Q: What does PBE give for Ba2Ru2N3F3 in Fmm2 (uniaxially strained by +1.6% along [100])?
A: The average DOS within approximately ±0.2 eV of the Fermi level is 0.188 states/eV per atom, the E_strain is 0.776 meV atom⁻¹ and the longitudinal stress in uniaxial tension (+) or compression (−) is 0.772 GPa.

Q: What does LDA give for NaCl-type erbium monoantimonide (under biaxial strain of +2% in the (111) plane, other dimensions fixed)?
A: The average DOS within approximately ±0.2 eV of the Fermi level is 8.454 states/eV per atom, the mean Fermi velocity ⟨v_F⟩ is 0.425 10⁵ m/s, the spin polarization around the Fermi energy is -94.26 % and the max. atomic spin moment m_s is 2.508 μB.
Measurements on unstrained ErSb (Fm-3m) find an ordered moment of 7 μB (for Er).

Q: What does LDA give for gray antimony (Sb) (remark: doubtful)?
A: The average DOS within approximately ±0.2 eV of the Fermi level is 0.068 states/eV per atom.

Task: estimate the PW91 result for δ2-molybdenum mononitride (under biaxial strain of +0.75% in the (11-20) plane).
Answer: average DOS within approximately ±0.2 eV of the Fermi level 0.493 states/eV per atom and mean Fermi velocity ⟨v_F⟩ 6.662 10⁵ m/s

Q: What does PBE give for the Cd-Ag compound CdAg2 in Fd-3m?
A: The average DOS within approximately ±0.2 eV of the Fermi level is 0.324 states/eV per atom.

Task: estimate the WC result for the calcium indium silicide CaIn2Si2 in P4mm (under biaxial strain of -1% in the (001) plane) (remark: doubtful).
Answer: average DOS within approximately ±0.2 eV of the Fermi level 0.162 states/eV per atom

Task: estimate the PBE result for the Cu-Zr compound CuZr2 in I4/mmm.
Answer: average DOS within approximately ±0.2 eV of the Fermi level 0.611 states/eV per atom and mean Fermi velocity ⟨v_F⟩ 4.007 10⁵ m/s

Q: What does rSCAN give for the zirconium molybdenum sulfide ZrMoS4 in P-6m2 (uniaxially strained by -1.6% along [0001]) (remark: doubtful)?
A: The average DOS within approximately ±0.2 eV of the Fermi level is 0.144 states/eV per atom.

Task: estimate the PBEsol result for 2H-tantalum disulphide.
Answer: average DOS within approximately ±0.2 eV of the Fermi level 0.750 states/eV per atom

Task: estimate the PBEsol result for alpha-Ti in P63/mmc.
Answer: average DOS within approximately ±0.2 eV of the Fermi level 1.020 states/eV per atom and mean Fermi velocity ⟨v_F⟩ 2.654 10⁵ m/s

Q: What does LDA give for a 2D form of Ge3SSe5 (cell parameters taken from Pt3SSe5) (remark: doubtful)?
A: The average DOS within approximately ±0.2 eV of the Fermi level is 0.225 states/eV per atom.

Q: What does PBEsol give for the barium titanium vanadium sulfide Ba2TiVS6 in P-3m1 (remark: doubtful)?
A: The average DOS within approximately ±0.2 eV of the Fermi level is 0.322 states/eV per atom.

Q: What does PBEsol give for the potassium tantalum bismuth oxide K2TaBiO6 in P4/mmm (remark: doubtful)?
A: The average DOS within approximately ±0.2 eV of the Fermi level is 0.211 states/eV per atom.

Q: What does LDA give for the Cu-Al compound CuAl in P3m1?
A: The average DOS within approximately ±0.2 eV of the Fermi level is 0.311 states/eV per atom and the mean Fermi velocity ⟨v_F⟩ is 7.410 10⁵ m/s.

Task: estimate the rev-vdW-DF2 result for LuH2 in Fm-3m (on the lattice of LaH2).
Answer: average DOS within approximately ±0.2 eV of the Fermi level 0.261 states/eV per atom, mean Fermi velocity ⟨v_F⟩ 6.005 10⁵ m/s, Voigt–Reuss–Hill shear modulus 24.09 GPa, E_VRH 46.72 GPa, elastic stiffness c11 52.20 GPa and elastic stiffness c12 -4.06 GPa

Task: estimate the PBEsol result for cubic zirconium(III) nitride.
Answer: average DOS within approximately ±0.2 eV of the Fermi level 0.324 states/eV per atom, mean Fermi velocity ⟨v_F⟩ 10.42 10⁵ m/s, Voigt–Reuss–Hill shear modulus 165.1 GPa, E_VRH 411.8 GPa, elastic stiffness c11 598.2 GPa and elastic stiffness c12 108.2 GPa
When ZrN (Fm-3m) is measured, the shear modulus is 153 GPa (rock salt, average shear modulus), the Young's modulus is 510 GPa (fcc), the C11 is 471 GPa (295 K, neutron scattering) and the C12 is 88 GPa (rock salt).